DFT results

orthorhombic Al2 Fe3 Ga1 (Pmmm) was studied in r2SCAN, where its shear modulus equals 83 GPa and its elastic modulus equals 207 GPa.
Within r2SCAN+DMFT at 600 K with a fixed double counting, paramagnetic, tetragonal Nb1 Si1 Ti2 (P4_2/n) (double counting: fixed, bands: r2scan, kelvin: 600) is found to have a gap in the paramagnetic DMFT spectral function of 0.0 eV, a DMFT mass enhancement of 1.10, a Sommerfeld coefficient γ per formula unit from DMFT of 7.7 mJ/(mol K²), a DMFT long-time local moment along one axis in the paramagnetic state, maximum over sites of 0.10 μB and a maximum instantaneous local moment along a single axis (DMFT) of 1.74 μB.
hexagonal Gd1 Rh1 Zn4 (P-6m2) was studied in r2SCAN+rVV10, where its net magnetic moment μ equals 1.29 μ_B/atom.
trigonal Ba3 N4 O9 Si6 (P3) was studied in derived from diffusion Monte Carlo on cohesion (with LDA's fixed nodes) and from the RPA on formation and cohesion (on r2SCAN's orbitals), where its cohesive-energy deficit in the random-phase approximation (RPA) equals 0.27 eV atom⁻¹.
Within r2SCAN, double perovskite Sr2NiWO6 (I4/m) (remark: not an altermagnet) is found to have a current spin polarization along the optimal direction of 0.00 %, a maximum altermagnetic splitting ΔE_max of 0.00 eV and an average altermagnetic spin splitting of 0.000 eV.
Within derived from a Pourbaix diagram (r2SCAN, with tabulated energies of ions and oxides), cubic C1 N7 Ta8 (Fm-3m) is found to have a highest energy above the Pourbaix hull per N atom at pH 1 for potentials from −0.5 to 0 V of 3.75 eV.
Within r2SCAN, L12 MnPt3 is found to have a bulk modulus K of 228 GPa.
Within r2SCAN+rVV10, the (1 1 0) facet of orthorhombic I (Cmce) (remark: perhaps lowered by a distortion) is found to have a surface formation energy of 0.14 J m-2.
rhombohedral Cu1 F6 Nb1 (R-3) was studied in HSE06, where its calculated energy band gap equals 1.91 eV.
orthorhombic Ca4 O10 Sn3 (Cmce) was studied in r2SCANh, where its calculated energy band gap equals 4.11 eV.
monoclinic Sc4 Se1 Te5 (C2/m) was studied in r2SCAN, where its formation energy per atom equals -1.44 eV atom⁻¹.
Within r2SCAN, chalcopyrite CuBSe2 is found to have a mean atomic volume of 16.9 A^3/atom.
Within r2SCAN, the (1 0 1) facet of orthorhombic Hf1 Pt2 Si1 (Pnma) is found to have a surface formation energy of 1.96 J m-2.
Within derived from DFT (r2SCAN), Tm2O3 (Ia-3) (remark: 4f levels left out) is found to have an energy gap Eg of the r²SCAN calculation used as input to G₀W₀ of 4.63 eV.
Within the RPA on formation and cohesion (on r2SCAN's orbitals), rhombohedral B2 Mg1 O6 Sn1 (R-3) is found to have a cohesive energy in the random-phase approximation of 5.63 eV atom⁻¹.
Within r2SCAN+rVV10, HgCd2Te2Se (Cmc21) is found to have a ρ of 6.45 g/cm^3, an E_compound − E_competing phases of 35 meV/atom and a cohesion energy of 2.27 eV atom⁻¹.
monoclinic Mn1 Na1 O6 W1 Y1 (P2_1) was studied in r2SCAN (remark: not an altermagnet), where its current spin polarization along the optimal direction equals 0.00 %, its maximum altermagnetic splitting ΔE_max equals 0.00 eV and its average altermagnetic spin splitting equals 0.000 eV.
Within r2SCAN, FeRh6B3 (Cmc21) is found to have a formation energy per atom of -0.27 eV atom⁻¹.
Within r2SCAN, ScCo2B2 (I4/mmm) is found to have a formation energy per atom of -0.56 eV atom⁻¹.
Within HSE06, KAs4O6(N3) (P6/mmm) is found to have a calculated minimum direct band gap of 4.45 eV.
NbRu2 (P63/mmc) was studied in r2SCAN, where its mean atomic volume equals 15.0 A^3/atom.
Within r2SCAN, orthorhombic Os1 Y3 (Pnma) is found to have a net magnetic moment μ of 0.00 μ_B/atom.
Within r2SCAN, LaPdPt3B (P6/mmm) is found to have a ρ of 13.94 g/cm^3, a cohesion energy of 6.08 eV atom⁻¹ and a N(EF) of 0.319 per eV per atom.
The (4 1 1) facet of tetragonal Cu8 Rh1 (I4/mmm) was studied in r2SCAN, where its surface formation energy equals 1.80 J m-2.